1. GeSi2O6 (space group C2), +1.5% uniaxial strain along [001]: rigid-ion Morse (force field) atomic volume 14 A^3/atom
2. Sr₂PbTiO₆ (space group P4mm, no. 99), uniaxial strain ε = +1% along [100]: PET-MAD-S 1.6 (machine-learned potential) atomic volume 14 A^3/atom
3. In₄Al₂P₃Sb₃ (space group P3m1, no. 156): PBEsol atomic volume 28 A^3/atom
4. B2 TiNi (space group Pm-3m): revPBE atomic volume 14 A^3/atom; vs lab value: TiNi (P21/m): volume 13.69 Å³/atom (diffraction)
5. SnSi₇C₈ (space group Cm, no. 8), P = 3 GPa: PBEsol atomic volume 11 A^3/atom
6. Ta₃Nb₄C₇ (space group C2/m, no. 12): PBEsol atomic volume 11 A^3/atom
7. TiWO₅ (space group Pm, no. 6), (001) in-plane biaxial strain of +2%: r2SCAN atomic volume 12 A^3/atom
8. CaAgGe (space group P-62m), +0.5% biaxial strain in the (0001) plane: SevenNet-l3i5 (machine-learned potential) atomic volume 22 A^3/atom
9. Ba₂Cu₂PSb (space group P-6m2, no. 187), (0001) in-plane biaxial strain of +3%: PBEsol atomic volume 26 A^3/atom
10. ScSbS₃ (space group C2/m, no. 12): LDA atomic volume 20 A^3/atom
11. L11 NiCu (space group R-3m, no. 166), (0001) in-plane biaxial strain of -1%: PET-OMat-S (machine-learned potential) atomic volume 11 A^3/atom
12. ScGaO₃ (space group C2/m, no. 12): PBEsol atomic volume 12 A^3/atom
13. Zr₃Mo₃Bi₂ (space group R32, no. 155), (0001) in-plane biaxial strain of -3%: PET-MAD-S 1.6 (machine-learned potential) atomic volume 19 A^3/atom
14. CoNi₂Ti₂As₄ (space group Cmce, no. 64): PBE atomic volume 14 A^3/atom
15. TiPtSi₂ (space group Pmma, no. 51): LDA atomic volume 14 A^3/atom
16. Li₁₆Ta₂N₈O (space group R-3, no. 148): PBE atomic volume 10 A^3/atom
17. SnTiN₂ (space group R-3m, no. 166), P = 15 GPa: LDA atomic volume 11 A^3/atom
18. SrFe₉Si₅ (space group P6₃/mmc, no. 194): PBE atomic volume 14 A^3/atom
19. Cd4Hg4Te7Se (space group P3m1): Stillinger-Weber (force field) atomic volume 33 A^3/atom
20. ThCoGa₄ (space group Cmcm, no. 63): PET-OMat-S (machine-learned potential) atomic volume 18 A^3/atom
21. CdZnGe₄O₁₀ (space group Amm2, no. 38), (001) in-plane biaxial strain of -0.8%: LDA (remark: doubtful: it relaxed to a cell whose proportions differ from the given one's by over 8%) atomic volume 11 A^3/atom
22. NbMo₃O₈ (space group C222, no. 21): PBEsol atomic volume 13 A^3/atom
23. perovskite barium stannate, uniaxial strain ε = -0.5% along [001]: PBEsol atomic volume 14 A^3/atom; vs lab value: unstrained BaSnO3 (Pm-3m): volume 13.87 Å³/atom (diffraction)
24. MgZnF₄ (space group I4₁/amd, no. 141): LDA atomic volume 10 A^3/atom